Zn2CdMgSeS3 (space group Cm) / CAM-B3LYP / bulk modulus: 66 GPa
BaAg3Si (space group I4mm) / PET-OMAD-S (machine-learned potential) / bulk modulus: 65 GPa
In2AgSrGe (space group I4mm) / PET-MAD-S 1.6 (machine-learned potential) / bulk modulus: 53 GPa
Ta3Nb5AlGaGe2 (space group P1) / GGA-PBEsol / bulk modulus: 194 GPa
TaVSi2P2 (space group P4mm) / GGA-PBEsol / bulk modulus: 183 GPa
MgSbS (space group Pmn2_1) / MACE-MPA-0 (machine-learned potential) / bulk modulus: 49 GPa
InAuTe2 (space group I-42m) / PET-MAD-S 1.6+D3(BJ) (machine-learned potential) / bulk modulus: 23 GPa
AlGaVTi (space group Pmmm) / HISS / bulk modulus: 138 GPa
AlZn2AgO4 (space group I-42m) / GGA-PBEsol / bulk modulus: 138 GPa
LaVO4 (space group I41/a), started as C2/c / PET-OMAD-S (machine-learned potential) / bulk modulus: 122 GPa [observed: LaVO4 (P21/c): bulk modulus 106 GPa (equation of state)]
Cu2CdHfSe2Te2 (space group Fmm2) / GGA-PBEsol / bulk modulus: 59 GPa
PdHfGe (space group P-6m2) / GGA-PBEsol / bulk modulus: 166 GPa
Be2Ge2PAs3 (space group C2) / PET-OMat-S (machine-learned potential) / bulk modulus: 70 GPa
MgCa2BaO (space group P4/mmm) / HSE / bulk modulus: 34 GPa
Cd2PbTe3 (space group Imm2) / MACE-MPA-0 (machine-learned potential) (remark: doubtful: the cell is unstable against strain in DFT) / bulk modulus: 30 GPa
Pd3Mo (space group I4/mmm) / MACE-MPA-0 (machine-learned potential) / bulk modulus: 203 GPa
AlMoTaTi (space group F-43m) / PET-OMAD-S (machine-learned potential) / bulk modulus: 171 GPa
RhMnTiGe (space group F-43m) / DFT-LDA / bulk modulus: 245 GPa
Sn2Ge3C (space group Cm) / PET-OMAD-S (machine-learned potential) / bulk modulus: 74 GPa
ZnAuTi2 (space group I4/mmm) / PET-OMat-S (machine-learned potential) / bulk modulus: 111 GPa
Al4InP5 (space group R3m) / GGA-PBEsol / bulk modulus: 82 GPa
AgCu5 (space group F-43m) / MACE-MPA-0 (machine-learned potential) / bulk modulus: 108 GPa
Sr2AgHg (space group Amm2) / PET-OMAD-S (machine-learned potential) / bulk modulus: 28 GPa
TaTl2NaO4 (space group Cm) / SevenNet-l3i5 (machine-learned potential) / bulk modulus: 26 GPa